GeSi5 in I-4m2, tetragonal (-2.4% uniaxial strain along [001]) was studied in GFN1-xTB (tight binding), where its volume per atom equals 22.2 Å³ per atom.

Within DFT-r2SCAN, Pb2GeSn in P3m1 (-2.4% biaxial strain in the (0001) plane) is found to have a strain along the (0001) plane normal of 1.325 %.

Within DFT-r2SCAN, ordered NaMg0.5Cd0.5As in P-4m2, tetragonal is found to have a directionally averaged hole effective mass (harmonic mean) of 0.219 m0.

Within LAK, Zr3RhGa5 in P-62m, hexagonal is found to have a DOS within ~0.2 eV of E_F of 0.343 states/eV per atom.

TiSiO4 in I-4, tetragonal (-1.5% biaxial strain in the (001) plane) was studied in rigid-ion Morse (force field), where its volume per atom equals 19.8 Å³ per atom.

Experimentally, NaF (Fm-3m) has a volume of 12.49 Å³/atom (341 K, diffraction). Within WC, NaF in P63/mmc, hexagonal is found to have a volume per atom of 15.2 Å³ per atom.

Within N12, MoCu in Pmma, orthorhombic is found to have a DOS within ~0.2 eV of E_F of 0.751 states/eV per atom and a mean carrier speed at the Fermi energy of 3.796 10⁵ m/s.

Within mBEEF, SrZnCdF6 in P312, trigonal (+1% biaxial strain in the (0001) plane) is found to have an E(ε) − E(0) of 1.016 meV/atom and a half-trace of the in-plane stress tensor (compression negative) of 0.848 GPa.

Within SG4, Ti2Co2NiAl in P2/m, monoclinic is found to have a DOS within ~0.4 eV of E_F of 0.895 states/eV per atom.

Within r2SCAN+rVV10, RuPdSi in F-43m is found to have a volume per atom of 14.7 Å³ per atom.

Within DFT-PBEsol, LiCaIrH6 in F-43m, cubic (remark: doubtful: two programs disagree under PBEsol) is found to have a directionally averaged hole effective mass (harmonic mean) of 6.953 m0.

Within DFT-r2SCAN, Sr3Mg2CoO6 in C2, monoclinic is found to have a mass per unit volume of 4.239 g/cc, an average nearest-neighbour interatomic distance of 2.060 Å, a unit cell dimension a of 9.823 Å, a unit-cell parameter b of 5.685 Å, a unit-cell edge length c of 6.543 Å and a conventional unit cell angle β of 90.02 degrees.

Within PET-OMAD-S+D3(BJ) (machine-learned potential), ordered W0.25Mo0.75Se2 in P-6m2, hexagonal (+1.5% uniaxial strain along [11-20]) is found to have a volume per atom of 18.9 Å³ per atom.

ReO3-type ScF3 was studied in r2SCAN+D3(BJ), where its static ε_r equals 7.4.

Within DFT-PBEsol, In3Al4Sb7 in R3m, rhombohedral is found to have a bulk modulus B_0 of 49 GPa.

Within BLYP, VPt in Pm-3m, cubic (remark: without LO-TO splitting) is found to have a highest Γ-point phonon frequency of 113 1/cm.

When Li3N (P6/mmm) is measured, the band gap is 2.2 eV (300 K). Within MN15-L, Li3N in Pm-3m, cubic is found to have a computed band-gap energy of 1.01 eV.

Within AM05, Ga2Al2N3P in P3m1, trigonal (+1.6% uniaxial strain along [1-100]) is found to have a DOS within ~0.2 eV of E_F of 0.064 states/eV per atom.

Fe6ZnSi in P4/mmm, tetragonal (on the lattice of Fe6SnSi) was studied in DFT-PBEsol, where its DOS within ~0.2 eV of E_F equals 0.889 states/eV per atom, its spin polarization P close to the Fermi level equals -43.53 % and its maximum spin magnetic moment on a single atom equals 2.502 Bohr magnetons.

Within DFT-HSE06, Al2AgCu5 in P4/mmm is found to have a computed band-gap energy of 0.00 eV.

Ge2BiSbSe5 in Cm, monoclinic was studied in PET-OMat-S (machine-learned potential), where its formation enthalpy equals -0.24 eV atom⁻¹.

Within DFT-PBEsol, Ti3Ge4Si2 in C222 is found to have a DOS within ~0.2 eV of E_F of 0.440 states/eV per atom, a Voigt–Reuss–Hill shear modulus of 107.3 GPa, an E_Hill of 255.0 GPa, a ν_VRH of 0.189, a longitudinal wave speed c_L in a polycrystal of 6.788 km s⁻¹ and a transverse elastic wave velocity in the polycrystal of 4.206 km s⁻¹.

Within DFT-r2SCAN, RbBeP in P-6m2, hexagonal is found to have a mass per unit volume of 3.100 g/cc, an average nearest-neighbour interatomic distance of 2.613 Å, a unit cell dimension a of 3.758 Å, a unit-cell edge length c of 5.494 Å and a mean bond length between the P site and its 3 nearest neighbours of 2.170 Å.

AlGa3As2Sb2 in C2 was studied in rSCAN (remark: doubtful: it includes the strain energy of another functional's geometry), where its Al2AsSb–Ga2AsSb mixing energy (I-42d endmembers as reference) equals 2.567 meV/atom.